Computed values

## Sn (P63/mmc, No. 194), (0001)-oriented surface, d_slab = 22.6 Å, hydrogen termination
PBEsol results
theoretical energy band gap: 0.00 eV
observed: bulk Sn (Fd-3m): band gap = 0 eV (at an unstated temperature)

## TlNaF2 (R-3m, No. 166), (11-20)-oriented surface, 5.2 Å slab
PBEsol results
theoretical energy band gap: 2.47 eV

## Al5P3As2 (Imm2), (100) surface, 3.9 Å film
HSEsol results
theoretical energy band gap: 2.82 eV

## AlPO4 (P21, No. 4), (001)-oriented surface, 4.5 Å slab
PBE results
theoretical energy band gap: 5.50 eV
observed: bulk AlPO4 (phase not stated): optical gap = 8.1 eV

## WMoTe4 (Cm), sheet, 1 layer
HSE06@PBE results
theoretical energy band gap: 1.55 eV

## 2H-WS2
vdW-DF-cx results
theoretical energy band gap: 0.97 eV
observed: band gap = 1.4 eV (layered van der Waals crystal, 300 K, ionic liquid-gated ambipolar transistor transfer curves)

## BaS (P63/mmc, No. 194), (11-20)-oriented surface, 8.7 Å slab
HSE06@PBE results
theoretical energy band gap: 3.18 eV
observed: bulk BaS (Fm-3m): band gap = 4.0 eV

## Sb2Se3 (Pnma, No. 62), 2D form, 2 layers thick
LDA results
theoretical energy band gap: 0.63 eV
observed: bulk Sb2Se3 (orthorhombic, Pnma): band gap = 1.2 eV

## RuNi (P4/mmm, No. 123), (110)-oriented surface, 9.1 Å slab
PBEsol results
theoretical energy band gap: 0.00 eV

## Y2In2AlN5 (Imm2)
LDA results
theoretical energy band gap: 1.30 eV

## corundum-type In2O3 (R-3c, No. 167), (0001)-oriented surface, 9.7 Å slab
revPBE results
theoretical energy band gap: 1.59 eV
observed: bulk In2O3 (rhombohedral (corundum-type), from the matched diffraction card and hexagonal indexing, R-3c): optical gap = 3.08 eV (powder, UV-visible absorption)

## Sn2GeSeTe2 (P3m1), (11-20) surface, 4.3 Å film
HSE06@PBE results
theoretical energy band gap: 1.36 eV

## GaN, (110)-oriented film, approx. thickness 8 Å, Al instead of the outermost Ga
HSE06@PBE results
theoretical energy band gap: 2.67 eV

## half-Heusler MgCuBi, (110)-oriented surface, 6.7 Å slab
PBEsol results
theoretical energy band gap: 0.00 eV

## HfSnS2Se2, 2D form
HSE06 results
remark: doubtful: the step to a band edge, which was taken from another method's bands, may not hold here
theoretical energy band gap: 0.00 eV

## ZrTi3O8 (I-42m, No. 121)
HSE06 results
theoretical energy band gap: 3.97 eV

## orthorhombic tridymite (SiO2) (C2221, No. 20)
HSE06@PBE results
theoretical energy band gap: 7.34 eV
observed: SiO2 (phase not stated): band gap = 9.0 eV (300 K)

## CdS, (110) film, about 10 Å thick, with Te for the outermost S
PBE results
theoretical energy band gap: 0.93 eV

## SnO (Pnma, No. 62), 2D form, 4 layers thick
HSE06 results
theoretical energy band gap: 2.49 eV
observed: SnO (P4/nmm): optical gap = 4.2 eV (nanostructure, 1 layer, electron energy-loss onset)

## CuI (P3m1, No. 156), 2D form, layer number N = 1
HSE06 results
theoretical energy band gap: 3.31 eV
observed: bulk CuI (F-43m): band gap = 3.12 eV

## Na4H3F (Pm-3m)
r2SCAN+D3(BJ) results
theoretical energy band gap: 4.51 eV

## Al3PSb2 (Imm2, No. 44), (100)-oriented surface, 10.5 Å slab
HSE06@PBE results
theoretical energy band gap: 1.24 eV

## In2Ga2P3As (Amm2, No. 38)
PBE0@PBE results
theoretical energy band gap: 2.09 eV

## Ba2LaTaO6 (C2/m, No. 12), (010)-oriented surface, 9.2 Å slab
HSE06@PBE results
theoretical energy band gap: 3.63 eV

## Sn4Te3S3Se2, sheet
PBE results
theoretical energy band gap: 0.00 eV

## wurtzite InAs (P63mc, No. 186)
TPSS results
theoretical energy band gap: 0.00 eV
observed: InAs (wurtzite, P63mc): band gap = 0.48 eV (nanostructure, 10 K, polarized photocurrent spectroscopy)

## Li2Pt (P6/mmm), (11-20) surface, 10.4 Å film
r2SCAN results
theoretical energy band gap: 0.00 eV

## rock-salt RbCl (Fm-3m), (001) surface, 13.1 Å film
HSE06 results
theoretical energy band gap: 5.99 eV
observed: bulk RbCl (Fm-3m): band gap = 8.3 eV

## HfPdSi (Pnma, No. 62), (001)-oriented surface, 7.6 Å slab
HSE03 results
remark: doubtful: the step to a band edge, which was taken from another method's bands, may not hold here
theoretical energy band gap: 0.00 eV

## Cr3Te4 (C2/m, No. 12)
HSE06 results
theoretical energy band gap: 0.00 eV

## Cd2Zn2SeS3 (Fmm2, No. 42)
revPBE results
theoretical energy band gap: 1.41 eV

## La2CCl (R-3m), (11-20) surface, 3.8 Å film
PBEsol results
theoretical energy band gap: 0.00 eV